First-principles data

At the rev-vdW-DF2 level, tetragonal LaSnO [P4/nmm] shows a volume of 23 Å³ per atom.
According to HSE06, gallium on the zinc site (site 6 of 6) in monoclinic ordered Cd₀.₂₅Zn₀.₇₅S₀.₅Te₀.₅ [Cm] (1 in 12) (remark: doubtful: it includes the strain energy of another functional's geometry) has a ΔE_sub of 1.2 eV.
According to PET-MAD-S 1.6 (machine-learned potential), monoclinic Sr₂Pd₂In₃ [C2/m] has a bulk modulus K of 54 GPa.
According to HSE03+SOC, pseudo-scheelite CsO₄I(001) (7.2 Å film) has a calculated min. direct gap of 4.705 eV.
According to r²SCAN, monoclinic IrBi₂O₆ [Pc] has a ΔE_f of -1.0 eV/atom.
According to HSE06, the (100) surface of In5AsSb4 [Imm2] (9.1 Å film) has an electron affinity χ of 3.7 eV.
At the GGA-PBEsol level, a neutral hafnium antisite on the iron site in rhombohedral Hf₂Mn₃Fe [R3̄m] (24-atom cell, from the pure elements) shows a defect formation energy of 1.6 eV.
According to r2SCAN+rVV10, monoclinic Ba₂V₂O₇(110) [C2/m] (18.5 Å film) has an electron affinity χ of 2.2 eV.
According to r²SCAN, phosphorus on the selenium site (site 2 of 3) in orthorhombic ordered Sn₀.₇₅Ge₀.₂₅Se [Pmn2₁] (1 in 16) has a lattice parameter a of 11.87 angstrom, a b-axis lattice constant of 5.937 angstrom, a unit cell dimension c of 5.961 angstrom, a mean distance between the dopant and its 6 nearest neighbours of 2.853 angstrom and a volumetric strain based on volume per atom of -5.678 %.
According to r2SCAN+SOC, a neutral missing tungsten atom (next to 4 Ti and 4 W) in trigonal TiTaW₂ [P3̄m1] (36-atom cell) has an electronic DOS in a window of about ±0.4 eV centered on the Fermi energy of 1.024 states/eV per atom.
According to HSE06, tetragonal ordered CdS₀.₈Se₀.₂(100) [I4̄] (4.6 Å film) has a nearest-neighbor distance averaged over all atoms of 2.421 angstrom, an extent of the slab's atomic coordinates along the surface normal of 3.919 angstrom and a shortest interatomic distance of 2.352 angstrom.
According to r2SCAN+rVV10, tetragonal Mg₂AuSn(110) [P4/mmm] (11.5 Å film) (remark: doubtful: it includes the strain energy of another functional's geometry) has an E_surf of 0.9 J/m^2.
At the HSE12s level, rhombohedral TiPt₂Al₄(101̄1) [R3̄m] (10.9 Å film) (remark: doubtful: it includes the strain energy of another functional's geometry) shows an E_surf of 1.9 J/m^2.
According to r2SCAN+SOC, the (100) surface of Au2Zn2In [P4/mbm] (3.9 Å film) has an E_surf of 0.9 J/m^2.
According to SevenNet-0 (machine-learned potential), orthorhombic MoPt₂Si₂Ge [Pmc2₁] has a volume of 15 Å³ per atom.
According to HSE06, triclinic ordered LaIn₀.₇₅Ga₀.₂₅O₃ [P1̄] has an average distance d_avg from Ga to the 6 nearest atoms of 2.035 angstrom.
At the r²SCAN level, tetragonal Ti₂NbCN₂(100) [I4mm] (9.1 Å film) shows a work function φ of 3.2 eV.
At the vdW-DF3-opt1 level, a slab cut parallel to the (112̄0) plane of BaAgSi (about 11 Å thick (on the ordered crystal's own axes), with Cu for the outermost Ag) shows a work function φ of 3.2 eV.
In experiments on MnTe2 (Pa-3), the ordered moment is 4.28 μB (for Mn, at 4 K). According to HSE06, orthorhombic MnTe₂ [Cmcm] has an electronic DOS in a window of about ±0.4 eV centered on the Fermi energy of 0.212 states/eV per atom and a maximum site-projected spin moment of 4.079 μB.
At the GGA-PBEsol level, monoclinic BaScAuS₃(010) [P2₁/m] (7.8 Å film) shows an E_surf of 0.5 J/m^2.
At the GGA-PBEsol level, a neutral copper antisite on the zinc site in tetragonal Cu₂ZnI₄ [P4̄2m] (28-atom cell, from the pure elements) shows a defect formation energy of 1.0 eV.
According to GGA-PBEsol, monoclinic MgZnSiO₄ [P2/m] has a shear modulus (VRH average) of 90.30 GPa, a Hill-averaged Young's modulus of 224.8 GPa, a highest zone-center phonon frequency of the computed cell of 816.7 cm^-1, a Poisson's ratio (Hill) of 0.245, a v_L (polycrystal) of 7.474 km s⁻¹ and a shear sound speed (polycrystalline) of 4.345 km s⁻¹.
At the optB86b-vdW level, Mo substituting for Hf in Ba2YHfO6 [Fm-3m] (1 in 4) (remark: doubtful: it includes the strain energy of another functional's geometry) shows a ΔE_sub of 0.3 eV.
According to r²SCAN, orthorhombic Ti₇Rh(010) [Immm] (11.2 Å film) has a work function φ of 4.4 eV.